Calculated properties

We ran LDA on TaSiP (P4/nmm, tetragonal) (remark: doubtful: it includes the strain energy of another functional's geometry) and found that its formation enthalpy is -0.7 eV/atom.

We ran PBEsol on thallium on the indium site (TlIn) in wolframite-type indium niobate (1 in 4) and found that its substitution energy E$_{sub}$ is 2.5 eV.

When FeIr$_3$Zn$_2$ (Cmmm, orthorhombic) is calculated with PET-OMat-S (machine-learned potential), the formation enthalpy is -0.1 eV/atom.

When IrAsTe (Pca2$_1$, orthorhombic) is calculated with PBEsol, the incompressibility is 157 GPa.

When neutral interstitial aluminum ($\mathrm{Al_{i}}$) in LaAlTa$_2$O$_8$ (Cm, monoclinic) (24-atom cell, from the pure elements) is calculated with SevenNet-l3i5 (machine-learned potential), the E$_f$ is 1.5 eV.

When a neutral indium-site vacancy (VIn) in ZnInF$_5$ (C2/c, monoclinic) (28-atom cell, from the pure elements) is calculated with r2SCAN, the E$_f$ is 12.9 eV.

We ran r2SCAN on a (001) film of ScZr2Fe (about 8 Å thick (on the ordered crystal's own axes), with Ru for the outermost Fe) and found that its WF is 3.7 eV.

When a neutral tungsten-site vacancy (VW) (site 3 of 3) in Ta$_3$W$_2$Mo (Cmmm, orthorhombic) (36-atom cell) is calculated with LDA, the density of states N(E) averaged over approximately E$_F$ ± 0.4 eV is 0.774 states/eV per atom.

When BIn$_3$Sb$_2$As$_2$ (Cmm2, orthorhombic) is calculated with PET-OMat-S (machine-learned potential), the atomic volume is 28 A^3/atom.

When K$_2$PuCl$_6$ (C2/m, monoclinic) is calculated with PBEsol, the a is 12.55 Å, the length of lattice vector b is 7.141 Å, the unit cell dimension c is 7.348 Å, the density ρ is 3.322 g/cm^3, the average nearest-neighbor distance ⟨d$_{NN}$⟩ is 2.688 Å and the conventional unit cell angle β is 125.7 deg. Measurements on it find b = 7.611 Å (powder X-ray diffraction, on the paper's own axes).

We ran LDA on a slab model of the (100) surface of TiPdNiAu (about 8 Å thick, with Cd for the outermost Au) and found that its calculated energy band gap is 0.0 eV.

We ran TASK on the (110) surface plane of MgMnBi$_2$S$_4$Br$_2$ (C2/m, monoclinic) (11.1 Å film) (remark: not the ground state) and found that its maximum local spin moment is 4.567 μ_B.

When gold on the copper site (AuCu) (next to 3 In and 6 Y) in YCuIn (P31m, trigonal) (1 in 9) is calculated with PBEsol, the substitution energy E$_{sub}$ is -1.1 eV.

When a neutral Ga vacancy (11-fold site) in BaNi4Ga6 (P-6m2) (33-atom cell, from the pure elements) is calculated with r2SCAN, the E$_f$ is 2.2 eV.

We ran rVV10 on a neutral titanium-site vacancy (VTi) in TiBr$_2$I (Ama2, orthorhombic) (32-atom cell) and found that its average outward breathing displacement of the defect's nearest neighbours is -0.080 Å and its maximum displacement of a host atom from its unrelaxed position is 0.366 Å.

We ran r2SCAN on the (100) surface plane of HfCo$_2$Ga$_5$ (I4/mmm, tetragonal) (5.9 Å film) and found that its surface energy γ is 1.6 J m-2.

When Bi substituting for Si (6-fold site) in BaSi4O9 (P-6c2) (1 in 8) is calculated with r2SCAN, the R(589 nm) is 8.874 %, the n at 589 nm is 1.841, the imaginary part of the refractive index at 589 nm is 0.096, the n at 193 nm is 1.901 and the imaginary part of the refractive index at 193 nm is 0.140.

When Ca$_4$InSnGe$_4$ (P4/m, tetragonal) is calculated with MS2 (remark: doubtful: it includes the strain energy of another functional's geometry), the formation enthalpy is -0.6 eV/atom.

We ran HSE03 on As substituting for S (site 1 of 3) in hexagonal Ga2S3 (P61) (1 in 18) (remark: doubtful) and found that its calculated energy of the lowest unoccupied state relative to the highest occupied state is 0.891 eV.

When the (010) surface plane of Y$_6$PdCu$_5$ (Cmmm, orthorhombic) (14.6 Å film) is calculated with r2SCAN+SOC (remark: doubtful: it includes the strain energy of another functional's geometry), the surface energy γ is 1.2 J m-2.

We ran PBEsol on tellurium on the tantalum site (TeTa) in trirutile zinc tantalate (1 in 8) (remark: doubtful) and found that its net spin magnetisation per cell is 0.332 μ_B and its maximum local spin moment is 0.064 μ_B.

When the (100) surface plane of Mn$_3$Ga$_2$Al$_2$ (C2/m, monoclinic) (12.1 Å film) is calculated with r2SCAN, the WF is 4.6 eV.

When molybdenum on the scandium site (MoSc) (site 2 of 2) in Sc$_6$PTe$_3$Se$_2$ (C2/m, monoclinic) (1 in 18) is calculated with MS-PBEl, the density of states N(E) averaged over approximately E$_F$ ± 0.4 eV is 0.468 states/eV per atom.

When Ni$_6$Sn$_4$InBi (Amm2, orthorhombic) is calculated with PBEsol, the formation enthalpy is -0.2 eV/atom.